{"formula": "zinc germanium nitride", "sg": "P3m1, No. 156", "xc": "PBE", "cell volume per atom [Å3/atom]": 12.0, "measured": "ZnGeN2 (Pna21): volume 11.40 Å³/atom (diffraction)"}
{"formula": "Ga4Se3S", "sg": "P3m1, No. 156", "case": "Fe_Ga defect (site 6 of 8), 1/24 substitution", "xc": "vdW-DF2", "remark": "doubtful: it includes the strain energy of another functional's geometry", "substitution energy E_sub [eV]": 1.26}
{"formula": "HfZrN2", "sg": "P4/mmm", "xc": "optB88-vdW", "remark": "doubtful: it includes the strain energy of another functional's geometry", "formation energy per atom [eV atom⁻¹]": -2.00}
{"formula": "W2GeSi3", "sg": "P4mm, No. 99", "case": "(110) face, 4.6 Å thick", "xc": "PBE", "γ_surf [J m⁻²]": 2.00}
{"formula": "MnFePtNi", "sg": "P4mm, No. 99", "case": "(110) face, 5.7 Å thick", "xc": "PBEsol", "γ_surf [J m⁻²]": 2.30}
{"formula": "KTl2Bi3S6", "sg": "C2/m, No. 12", "xc": "r²SCAN", "density [g/cm3]": 6.423, "avg. NN distance rNN [Å]": 2.930, "lattice parameter a [Å]": 7.140, "b-axis length [Å]": 12.37, "cell parameter along the c axis [Å]": 7.793, "β (conventional cell) [degrees]": 107.8}
{"formula": "GaAl2PAs2", "sg": "Imm2, No. 44", "case": "(100) face, 8.0 Å thick", "xc": "LDA", "IP [eV]": 5.46}
{"formula": "tungsten diarsenide", "sg": "C2/m, No. 12", "case": "(100) face, 11.9 Å thick", "xc": "PBE", "work function φ [eV]": 4.54}